{"formula": "Zr4C3N", "sg": "Pm-3m, cubic", "xc": "PET-OMAD-S (machine-learned potential)", "Voigt–Reuss–Hill shear modulus [GPa]": 153.7, "isotropic Young's modulus in the Voigt–Reuss–Hill (VRH) scheme [GPa]": 374.4, "c11 [GPa]": 490.5, "c12 [GPa]": 86.53, "c44 [GPa]": 127.9, "Poisson's ratio (Voigt–Reuss–Hill average)": 0.218}
{"formula": "Mo6AlSi", "sg": "Pm-3", "xc": "r2SCAN meta-GGA", "remark": "doubtful: it includes the strain energy of another functional's geometry", "formation energy from the elements [eV atom⁻¹]": -0.3}
{"formula": "ordered Hg0.25Zn0.75S", "sg": "Cm, monoclinic", "xc": "DFT (PBE)", "cell volume per atom [A^3/atom]": 22}
{"formula": "TaGe", "sg": "P63/mmc, hexagonal", "xc": "DFT (PBE)", "calculated density [g/cm3]": 9.484, "mean nearest-neighbour distance [Å]": 2.559, "unit-cell parameter a [Å]": 4.476, "c lattice constant [Å]": 5.118, "average Ta-site bond length (4 nearest neighbors) [Å]": 2.572}
{"formula": "Al6As2PSb3", "sg": "Cm, monoclinic", "case": "[100], [010] shear strain component = +2.25%", "xc": "DFT (PBEsol)", "reciprocal of the direction-averaged inverse hole effective mass [m_0]": 0.204, "strain energy [meV atom⁻¹]": 1.477, "shear component of the stress tensor [GPa]": 0.823}
{"formula": "ordered ZnS0.5Te0.5", "sg": "P3m1, trigonal", "case": "-1.5% (11-20) biaxial strain", "xc": "DFT (PBEsol)", "strain perpendicular to the (11-20) plane [%]": 1.323}
{"formula": "bcc Fe", "sg": "Im-3m", "experiment": "volume = 11.64 Å³/atom (10 K, diffraction)", "xc": "DFT (PBE)", "cell volume per atom [A^3/atom]": 11}
{"formula": "Pb3SiGe4", "sg": "P-43m", "xc": "PET-MAD-S 1.6 (machine-learned potential)", "remark": "without LO-TO splitting", "highest optical phonon frequency at Γ [1/cm]": 329}
{"formula": "Sc2CO", "sg": "R-3m, rhombohedral", "case": "+1.6% (0001) biaxial strain", "xc": "DFT-LDA", "average DOS within approximately ±0.2 eV of the Fermi level [states/eV per atom]": 0.070}
{"formula": "ordered SrZr0.5Ti0.5O3", "sg": "P4/mcc, tetragonal", "xc": "rigid-ion Morse (force field)", "Voigt–Reuss–Hill shear modulus [GPa]": 94.85, "isotropic Young's modulus in the Voigt–Reuss–Hill (VRH) scheme [GPa]": 238.1, "max. Γ phonon freq. (computed cell) [1/cm]": 955.4, "total-energy difference E − E(ordered I4/m) [meV atom⁻¹]": 9.116, "Poisson's ratio (Voigt–Reuss–Hill average)": 0.255, "longitudinal sound speed in the polycrystalline material [km s⁻¹]": 7.462}
{"formula": "Pb2NbSnO6", "sg": "P4/mmm, tetragonal", "xc": "MACE-MPA-0 (machine-learned potential)", "cell volume per atom [A^3/atom]": 14}
{"formula": "Eu3Mg3Sb4", "sg": "I-43d, cubic", "xc": "PBE+U", "cell volume per atom [A^3/atom]": 30}
{"formula": "NaGdGeO4", "sg": "Pnma", "xc": "PBE+U", "largest atomic spin magnetic moment [μB]": 6.840}
{"formula": "ordered AlSe0.5S0.5", "case": "isolated sheet", "xc": "PBE+D3(BJ)", "reciprocal of the direction-averaged inverse hole effective mass [m_0]": 2.650, "mean 2D Young's modulus [N/m]": 76.29}
{"formula": "ordered Sc0.8Al0.1In0.1N", "sg": "R-3m, rhombohedral", "xc": "WC", "calculated direct band gap [eV]": 1.134}
{"formula": "β-MgPd3", "sg": "Pm-3m", "xc": "DFT (PBE)", "remark": "doubtful", "average DOS within approximately ±0.2 eV of the Fermi level [states/eV per atom]": 0.980}
{"formula": "Hf2Zr3O10", "sg": "I4/mmm", "case": "-1% biaxial strain in the (001) plane", "xc": "MACE-MPA-0 (machine-learned potential)", "strain energy [meV atom⁻¹]": 4.245, "⟨σ∥⟩ (tension positive) [GPa]": -6.164}
{"formula": "ordered Ta0.5Nb0.5Co3", "sg": "P4/mmm, tetragonal", "case": "biaxially strained by +1.6% in the (001) plane, cell otherwise fixed", "xc": "DFT-LDA", "average DOS within approximately ±0.2 eV of the Fermi level [states/eV per atom]": 1.123}
{"formula": "MgGeN2", "sg": "R3m, rhombohedral", "case": "+0.8% (0001) biaxial strain", "experiment": "MgGeN2 (Pna21): band gap = 4.28 eV (film, optical transmittance)", "xc": "BLYP", "calculated direct band gap [eV]": 0.274}
{"formula": "cubic Laves phase ZrZn2", "case": "uniaxial strain ∥ [001]: -3%", "xc": "DFT (PBE)", "average DOS within approximately ±0.2 eV of the Fermi level [states/eV per atom]": 1.200}
{"formula": "Mn2AsCl", "sg": "P3m1, trigonal", "xc": "DFT (PBEsol)", "remark": "not the ground state", "average DOS within approximately ±0.2 eV of the Fermi level [states/eV per atom]": 0.862, "avg. Fermi velocity vF [10⁵ m/s]": 1.956, "spin polarization near EF [%]": -65.29, "largest atomic spin magnetic moment [μB]": 4.064}
{"formula": "ordered In0.5Ga0.5AlS3", "sg": "R3, rhombohedral", "xc": "PW91", "remark": "doubtful: it includes the strain energy of another functional's geometry", "formation energy from the elements [eV atom⁻¹]": -0.8}
{"formula": "ordered PbHf0.5Ti0.5O3", "sg": "Amm2, orthorhombic", "xc": "DFT (PBE)", "calculated energy gap [eV]": 2.8}
{"formula": "BaMnSb2", "sg": "I4/mmm, tetragonal", "case": "under an applied pressure of 1 GPa", "experiment": "BaMnSb2 (I4/mmm) at ambient pressure: volume = 31.22 Å³/atom (diffraction)", "xc": "WC", "cell volume per atom [A^3/atom]": 28}